Computed values

Zn4Te3Se (P-43m) was studied in DFT (r2SCAN), where its conduction band edge slope dE_c/dT at 300 K with fixed lattice parameters equals -0.16 meV/K, its conduction band edge shift due to zero-point motion in a fixed cell equals -19 meV and its CBM renormalization at 300 K without thermal expansion equals -58 meV. Within r2SCAN+rVV10 and r2SCAN, Sr3Ca5Te8 (R-3m, #166) is found to have an effective LO phonon energy ħω_LO of 25 meV. Within DFT (r2SCAN), NaGaO2 (Pna21) (at 600 K) is found to have a frequency at which the normalised accumulated lattice thermal conductivity for 100 nm crystallites reaches 50% of 76 cm⁻¹ and a frequency at which the normalised accumulated lattice thermal conductivity for 100 nm crystallites reaches 90% of 197 cm⁻¹. GaCrSe3 (Cmc21, #36) was studied in r2SCAN+rVV10, where its single-axis rms displacement u_rms (Ga, 0 K) equals 0.044 Å, its single-axis rms displacement u_rms (Cr, 0 K) equals 0.043 Å and its single-axis rms displacement u_rms (Se, 0 K) equals 0.042 Å. Within HSE06 + SOC, CaPt3O6 (Cmmm) is found to have an intrinsic conductivity normalised by the relaxation time τ at 600 K of 0.0013 ×10¹⁸ per Ω m s and an intrinsic conductivity normalised by the relaxation time τ at 900 K of 0.054 ×10¹⁸ per Ω m s. Within r2SCAN + SOC, electrons as charge carriers in NaSbP2S6 (P21, #4) is found to have a largest ratio of power factor to scattering time at 300 K of 5.5 ×10¹⁰ W/(m K² s), a largest ratio of power factor to scattering time at 600 K of 9.6 ×10¹⁰ W/(m K² s) and a largest ratio of power factor to scattering time at 900 K of 11 ×10¹⁰ W/(m K² s). Experiment gives CsCdCl3 (6-layer polytype, P63/mmc) a formation enthalpy of -873 kJ/mol (powder, 298.1 K, solution calorimetry). cubic CsCdCl3 (Pm-3m, #221) was studied in r2SCAN+rVV10, where its E_form equals -1.86 eV atom⁻¹. La3BO3N2 (Pnma, #62) was studied in r2SCAN + SOC, where its S_a (undoped, 900 K) equals -808 uV/K, its intrinsic Seebeck coefficient along the b axis at 900 K equals -702 uV/K and its Seebeck tensor component S_cc at 900 K without doping equals -348 uV/K.